V8Rh (I4/mmm), +2.4% uniaxial deformation along [001] by PBEsol -> DOS within ~0.2 eV of EF 1.071 states/eV per atom, strain energy 4.596 meV/atom, tension-positive uniaxial stress 5.173 GPa
YNi2Al (P4/mmm) by r2SCAN -> calculated Eg 0.0 eV
TeO3 (R-3c), -4.5% biaxial strain in the (11-20) plane by HSE06 -> calculated Eg 3.4 eV [experiment: unstrained TeO3 (VF3-type rhombohedral (phase I, beta-TeO3), R-3c): band gap = 3.25 eV (powder)]
powellite (calcium molybdenum oxide), (110) biaxial strain, ε = +3% by rSCAN -> calculated Eg 3.7 eV [experiment: unstrained CaMoO4 (tetragonal scheelite, I41/a): band gap = 3.79 eV (powder, UV-vis diffuse reflectance)]
LaCu3B (Pm-3m), lattice parameters set to LaRh3B values by r2SCAN -> DOS within ~0.2 eV of EF 0.549 states/eV per atom
HgZn2SSe2 (P3m1) by MS-B86bl (remark: doubtful: the gap is so narrow that the bands may be inverted) -> direction-averaged hole mass mh (harmonic mean) 0.137 mₑ
CsAlC2S6 (R-3) by LDA (remark: doubtful: it includes the strain energy of another functional's geometry) -> formation energy from the elements -0.3 eV atom⁻¹
La2YRh3C6 (C2) by PBEsol (remark: doubtful: it relaxed to a cell whose proportions differ from the given one's by over 8%) -> B0 153 GPa
KCuF2 (I-42d) by r2SCAN -> me* 0.59 mₑ
Mo4S5Se3 (Cm) by r2SCAN+D3(BJ) -> unit cell dimension a 25.87 Å, lattice constant b 3.218 Å, length of lattice vector c 5.564 Å, ρ 5.723 g/cm^3, average nearest-neighbour interatomic distance 2.429 Å, interaxial angle β in the conventional cell 101.8 degrees
TiSnPtSe6 (P3m1), (0001) biaxial strain, ε = +2.4% by HSE06+D3(BJ) -> DOS within ~0.2 eV of EF 0.114 states/eV per atom, strain energy 12.13 meV/atom, mean in-plane stress σ∥ (positive = tensile) 3.614 GPa
Co3Ge (Pm-3m) by MACE-MPA-0 (machine-learned potential) -> V/N 11 A^3/atom
Cd3BAsO3 (P63/mmc), lattice parameters set to Ca3BAsO3 values by r2SCAN -> average nearest-neighbour interatomic distance 1.976 Å, mean radius of the first coordination shell around the cadmium site 2.457 Å
wolframite-type scandium orthoniobate, +1% uniaxial deformation along [001] by HSE06 -> calculated Eg^dir 5.177 eV, strain energy 0.804 meV/atom, tension-positive uniaxial stress 2.251 GPa [experiment: unstrained ScNbO4 (monoclinic wolframite-type, P2/c): band gap = 4.8 eV (powder, UV-vis diffuse reflectance)]
Ba4SeTe3 (Cmmm), (001) biaxial strain, ε = -1.6% by r2SCAN -> static εr 12
NbNi2Si2 (P4/mbm) by LAK -> calculated Eg 0.0 eV